Simulation summary

TiPt₂S₂Se₄ (P3̄m1), +2% equibiaxial strain in (0001) by vdW-DF-cx → volume 20.9 Å³/atom
V₆Cu₃Ag (Amm2), -2% equibiaxial strain in (100) by GGA-PBEsol → volume 12.7 Å³/atom
carbon diselenide (Cmce) by PET-OMat-S+D3(BJ) (machine-learned potential) (remark: doubtful: it relaxed to a cell whose proportions differ from the given one's by over 8%) → volume 28.3 Å³/atom
C9H5N (P-1), +0.75% biaxial strain in the (001) plane by r2SCAN+D3(BJ) → volume 10.9 Å³/atom [measured: unstrained C9H5N (P-1): volume 11.57 Å³/atom (173 K, diffraction)]